Computed values

monoclinic AgCuPO3 in Pc | PBEsol (remark: doubtful) | mean high-frequency relative permittivity 5.089 | isotropically averaged refractive index n(λ → ∞) 2.256
monoclinic Ta2ScLuO8 in P2, under biaxial strain of +1.5% in the (100) plane | r2SCAN | hole conductivity effective mass (directional harmonic mean) 2.220 m₀ | E_strain 2.996 meV atom⁻¹ | mean in-plane stress σ_∥ (positive = tensile) 2.932 GPa
trigonal CdInCsCl6 in P312, in the unit cell of CsGaCdCl6 | r2SCAN | average distance from each atom to its closest neighbor 2.627 Å | average nearest-neighbor distance at the 6-coordinate In site 2.521 Å
tetragonal Ga2InAg3Se6 in I-4 | PET-MAD-S 1.6 (machine-learned potential) | average volume per atom 26 Å^3/atom
monoclinic Pt3Co7Fe2 in Cm, under biaxial strain of -3% in the (001) plane | HSE12s | calculated energy gap 0.0 eV
trigonal Sn6GePb5 in P3m1 | r2SCAN | electronic DOS in a window of about ±0.4 eV centered on the Fermi energy 0.216 states/eV per atom
monoclinic SnCdAg2STe3 in Cm, ordered, space group Cm, 50% unlike pairs | HISS+SOC | calculated energy gap 1.0 eV
rhombohedral Ta2TiV2C5 in R3m | SevenNet-l3i5 (machine-learned potential) | frequency of the lowest Γ-point optical mode (negative values denote imaginary frequencies) 79.92 cm-1
RhNi3Ag4 in R3m | PET-OMat-S (machine-learned potential) | bulk elastic modulus 135 GPa
orthorhombic Cu4CoPd in Pmmm | WC | magnetization M 0.3 μB/atom
monoclinic Au6LiCoMn in Cm | HSE06 | maximum site-projected spin moment 4.513 Bohr magnetons
ZrHf4Se10, atomically thin sheet, +3% in-plane biaxial strain | r2SCAN | hole conductivity effective mass (directional harmonic mean) 0.215 m₀ | E_strain 19.39 meV atom⁻¹ | mean in-plane 2D stress (positive = tensile) 2.357 N/m
tetragonal GaNaSi in P4/nmm | MACE-MPA-0 (machine-learned potential) | C44 16.75 GPa | VRH Poisson's ratio 0.260 | longitudinal sound speed in the polycrystalline material 4.079 km/s | transverse acoustic velocity v_T in polycrystalline form 2.322 km/s | θ_D from the mean sound velocity 278.9 K
FeSi-type RuSi in P213, +2.4% uniaxial strain along [110], other dimensions held | HSE06 | average distance from each atom to its closest neighbor 2.373 Å | min. Si–1NN distance 2.360 Å | maximum first-shell bond length around silicon 2.986 Å
rhombohedral ZrCaN2 in R-3m, in the unit cell of SrZrN2 | HSE06 | calculated energy gap 1.5 eV
Fe3CoSi4 in R3, +1.2% biaxial strain in the (0001) plane | PBEsol+DMFT | largest paramagnetic-state d-shell local moment at long times 0.418 Bohr magnetons | maximum instantaneous local moment of a d shell 1.650 Bohr magnetons | m*/m_band 1.570
orthorhombic CH2ClI in Pna21, biaxially strained by +1% in the (001) plane, cell otherwise fixed | LDA | average electron effective mass 1.67 m₀
tetragonal MgIn2Se4 (magnesium indium selenide) in I422, under 4 GPa | r2SCAN | median optical excitation energy 4.502 eV
cubic GaMnMo4Se8 in F-43m, under biaxial strain of -3% in the (111) plane | PBEsol | a-axis length 10.34 Å | ρ 6.870 g/cm3 | average distance from each atom to its closest neighbor 2.351 Å | min. Mo–1NN distance 2.406 Å | maximum first-shell bond length around molybdenum 2.421 Å | out-of-plane strain ε_⊥ for the (111) orientation 3.261 %
monoclinic Al3B3N5As in Cm | r2SCAN+D3(BJ) | average nearest-neighbor distance at the 3-coordinate As site 1.976 Å
cubic ZnCa3O in Pm-3m | HISS | average volume per atom 23 Å^3/atom
rhombohedral GeC (germanium carbide) in R3m | LDA (remark: doubtful: it includes the strain energy of another functional's geometry) | E_f 0.4 eV atom⁻¹
orthorhombic-I ZrO2 in Pbca, -1.6% biaxial strain in the (001) plane | GW (G₀W₀@HSE06) | calculated direct gap E_g,dir 5.927 eV [experiment: unstrained ZrO2 (monoclinic, P21/c): smallest direct gap 5.3 eV (electron energy loss spectroscopy)]
tetragonal Sr2IrO4 (distrontium iridium tetroxide) in P4/mmm, under biaxial strain of -1% in the (100) plane | r2SCAN | calculated energy gap 0.9 eV [experiment: unstrained Sr2IrO4 (layered perovskite, K2NiF4 type, I41/acd): band gap 0.7 eV (77 K, scanning tunnelling spectroscopy)]